- tetragonal As$_{2}$LaMn$_{2}$NaO (space group P4/nmm), temperature: 300: Boltzmann equation in r²SCAN r2SCAN average phonon linewidth-to-frequency ratio at room temperature 1.1 %, fraction of the phonon thermal conductivity carried by interband tunneling at room temperature (r2SCAN BTE) 2.06 %
- π-SnSe (space group P213): r2SCAN K$_{0}$ 20 GPa [experiment: SnSe (alpha-SnSe, GeS type, orthorhombic Pnma): bulk modulus = 31.1 GPa (synchrotron powder XRD in DAC)]
- tetragonal MgO$_{4}$V$_{2}$ (space group I4$_{1}$/amd): r2SCAN magnetization 0.00 T, energy advantage of parallel spin alignment over the best alternative arrangement -33 meV per magnetic atom
- monoclinic Ca$_{2}$F$_{2}$O$_{2}$ (space group C2/m): r²SCAN+rVV10 formation energy from the elements -3.15 eV atom⁻¹
- triclinic La$_{2}$O$_{9}$Zr$_{3}$ (space group P-1): r2SCAN formation energy from the elements -3.77 eV atom⁻¹
- orthorhombic ScTe$_{6}$Y (space group Pmmn): r²SCAN+rVV10, for the best-conducting or the mean polarisation energy of the first plasmon for the polarisation of highest conductivity or averaged over polarisations 16.63 eV
- trigonal Bi$_{2}$O$_{9}$Ti$_{3}$ (space group P3c1): r²SCANh calculated minimum direct band gap 3.68 eV, calculated band gap in the presence of spin-orbit coupling 3.58 eV, crystallographic density D$_{x}$ 6.65 g/cm3, decomposition energy (negative if stable) 78 meV per atom
- monoclinic Cu$_{2}$HgS$_{3}$SiTe (space group Cm): r2SCAN κ$_{ph}$,a (300 K, r2SCAN BTE) 1.18 W m⁻¹ K⁻¹, lattice contribution to the thermal conductivity along b at room temperature (Boltzmann transport, r2SCAN meta-GGA) 1.04 W m⁻¹ K⁻¹, κ$_{L}$,c(300 K) from DFT (r2SCAN) + phonon BTE 0.89 W m⁻¹ K⁻¹, r2SCAN BTE mean free path Λ$_{50}$ at 50% thermal conductivity accumulation at room temperature 24.9 nm, average lattice thermal conductivity κ$_{L}$ at room temperature without isotope scattering (Boltzmann transport equation, r2SCAN) 1.00 W m⁻¹ K⁻¹, r2SCAN BTE 4ph share of heat-carrying phonon scattering at room temperature 28.6 %